Task: estimate the WC result for kotoite (Mg₃B₂O₆) (biaxially strained by +1.5% in the (010) plane, cell otherwise fixed).
Answer: theoretical minimum direct energy gap 5.410 eV

Task: estimate the mBJ result for ordered Ga₀.₅Al₀.₅N [P3m1].
Answer: theoretical minimum direct energy gap 3.978 eV

Task: estimate the r2SCAN+rVV10 result for SnZnS₂ [P-6m2].
Answer: theoretical minimum direct energy gap 1.060 eV

Q: What does HSE06@PBE give for MgSiSb₂ [I-42d]?
A: The theoretical minimum direct energy gap is 1.408 eV.

Q: What does HSE06 give for Ba₂SnTiO₆ [Amm2]?
A: The theoretical minimum direct energy gap is 4.094 eV.

Measurements on unstrained MgSiO3 (enstatite, Pbca) find a band gap of 8.8 eV (300 K, normal-incidence specular reflectance).
Task: estimate the PBE0@PBE result for LiNbO3-type MgSiO₃ ((0001) in-plane biaxial strain of +1.2%).
Answer: theoretical minimum direct energy gap 7.481 eV

Q: What does HSE03 give for PbGeO₂ [P4/nmm]?
A: The theoretical minimum direct energy gap is 2.150 eV.

Task: estimate the PBEsol result for Ga₂AlP₃ [I-4m2].
Answer: theoretical minimum direct energy gap 1.669 eV

Task: estimate the PBEsol result for a sheet of Tl4O3.
Answer: theoretical minimum direct energy gap 1.225 eV

Q: What does PBEsol+SOC give for ordered Ga₀.₅Al₀.₅As₀.₅P₀.₅ [Pmm2] (P = 4.5 GPa)?
A: The theoretical minimum direct energy gap is 1.239 eV.

Experimentally, CuGaO2 (Pna21) has an optical gap of 1.47 eV (at an unstated temperature, by diffuse reflectance, on a powder).
Task: estimate the HSE06+D3(BJ) result for 2H-CuGaO2 [P63/mmc] (+1.6% biaxial strain in the (0001) plane).
Answer: theoretical minimum direct energy gap 3.418 eV

Experimentally, In2Ge2O7 (C2/m) at ambient pressure has a band gap of 4.43 eV.
Task: estimate the HSE06@PBE result for monoclinic In₂Ge₂O₇ (P = 2.5 GPa).
Answer: theoretical minimum direct energy gap 3.602 eV

Q: What does LDA give for HfSnGe2O8 [Cmm2] (+2.25% biaxial strain in the (001) plane)?
A: The theoretical minimum direct energy gap is 1.758 eV.

Task: estimate the HSE06@PBE result for Cd₄ZnHgTe₆ [Pm] (uniaxial [010] strain of +2.25%).
Answer: theoretical minimum direct energy gap 1.056 eV

Q: What does PBE+SOC give for antifluorite Rb₂Se?
A: The theoretical minimum direct energy gap is 2.049 eV.

Task: estimate the GFN1-xTB (tight binding) result for Ge₃Si₈C [Cm] (uniaxial [100] strain of -1.5%) (remark: doubtful: the gap is so narrow that the bands may be crossed or inverted).
Answer: theoretical minimum direct energy gap 0.301 eV

When BN (hexagonal layered, P63/mmc) is measured, the smallest direct gap is 6.36 eV (film, 300 K, photocurrent excitation spectroscopy).
Task: estimate the r2SCAN+rVV10 result for BN [P-6m2].
Answer: theoretical minimum direct energy gap 5.098 eV

Task: estimate the HSE03 result for HfWO5 [I4mm].
Answer: theoretical minimum direct energy gap 2.677 eV

Task: estimate the PBEsol result for HgZrCO [P3m1] (remark: doubtful: the gap is so narrow that the bands may be crossed or inverted).
Answer: theoretical minimum direct energy gap 1.949 eV

In experiments on unstrained TlInS2 (monoclinic layered, C2/c), the smallest direct gap is 2.28 eV (300 K, optical measurements).
Q: What does LAK give for TlInS₂-III [P6₃/mmc] ((11-20) in-plane biaxial strain of +2%)?
A: The theoretical minimum direct energy gap is 2.081 eV.

Task: estimate the PBEsol result for a freestanding sheet of BiSbTe₃ (strained +1% along both in-plane axes).
Answer: theoretical minimum direct energy gap 1.035 eV

Task: estimate the GLLB-SC result for BaPbTi2O6 [Amm2].
Answer: theoretical minimum direct energy gap 4.051 eV

Task: estimate the PBE0@PBE result for K₂SeO [P6₃mc] (uniaxial [0001] strain of +0.8%).
Answer: theoretical minimum direct energy gap 2.925 eV

Task: estimate the B3LYP result for ScInN2 [Pna21].
Answer: theoretical minimum direct energy gap 3.754 eV

Q: What does HSE06@PBE give for ordered Cd₀.₅Zn₀.₅Te [Pmc2₁]?
A: The theoretical minimum direct energy gap is 1.525 eV.

Experimentally, CdS (P63mc) has a band gap of 2.42 eV.
Q: What does PBE0@PBE give for hexagonal CdS?
A: The theoretical minimum direct energy gap is 2.677 eV.

In the lab, unstrained SnSe2 (CdI2 type, P-3m1) shows a smallest direct gap of 1.62 eV (single crystal, 300 K, forbidden direct transitions, optical absorption edge).
Task: estimate the GW (G₀W₀@PBE) result for CdI2-type SnSe₂ ((0001) in-plane biaxial strain of +2.4%) (remark: doubtful: the step to a band edge, which was taken from another method's bands, may not hold here).
Answer: theoretical minimum direct energy gap 0.679 eV

In experiments on unstrained BaZrO3 (cubic perovskite, Pm-3m), the smallest direct gap is 5.3 eV (Γ-Γ).
Task: estimate the PBE0 result for cubic BaZrO₃ [Pm-3m] ((001) in-plane biaxial strain of +0.75%).
Answer: theoretical minimum direct energy gap 5.658 eV

Task: estimate the LDA result for 2H-Si₀.₅Ge₀.₅ (ε = +2.4% along [11-20], all other strain components zero) (remark: doubtful: the gap is so narrow that the bands may be crossed or inverted).
Answer: theoretical minimum direct energy gap 0.284 eV

Measurements on GaN (P63mc) find a band gap of 3.39 eV (2H, 300 K).
Task: estimate the HSE06 result for wurtzite GaN [P63mc].
Answer: theoretical minimum direct energy gap 3.230 eV

Task: estimate the PBE0 result for spinel Y₂CdS₄ ((001) in-plane biaxial strain of +1.5%).
Answer: theoretical minimum direct energy gap 2.820 eV

Task: estimate the r2SCAN result for NaLaHfSnO₆ [I-4] (ε = +1.6% along [110], all other strain components zero).
Answer: theoretical minimum direct energy gap 4.667 eV